Calculated properties

HfTiCN (P3m1, trigonal), SL with (m, n) = (1, 1) | SCAN | D(E) averaged from about 0.4 eV below to about 0.4 eV above E_F 0.333 states/eV per atom
TiSiGe2 (P-4m2, tetragonal), SL with (m, n) = (3, 3) | r²SCAN (remark: doubtful: it includes the strain energy of another functional's geometry) | formation energy from the elements 0.23 eV atom⁻¹
Mg3P2 (P-3m1) | MACE-MPA-0 (machine-learned potential) | average volume per atom 19.6 Å³/atom [expt.: Mg3P2 (Pn-3m): volume 20.75 Å³/atom (diffraction)]
FeNiB2 (Amm2, orthorhombic) | SCAN (remark: doubtful: it includes the strain energy of another functional's geometry) | formation energy from the elements -0.28 eV atom⁻¹
PbHgSe2 (P3m1) | GGA-PBE | harmonic mean of the directional hole effective masses 0.487 mₑ
NbS2, sheet, two layers, parallel, S over a hollow | r²SCAN | D(E) averaged from about 0.2 eV below to about 0.2 eV above E_F 0.843 states/eV per atom
W2SSe3 (P3m1, trigonal) | PBE+D3(BJ) | average volume per atom 19.2 Å³/atom
NiRuGeSi (P1, triclinic), SL with (m, n) = (4, 4) | MACE-MPA-0 (machine-learned potential) | average volume per atom 12.9 Å³/atom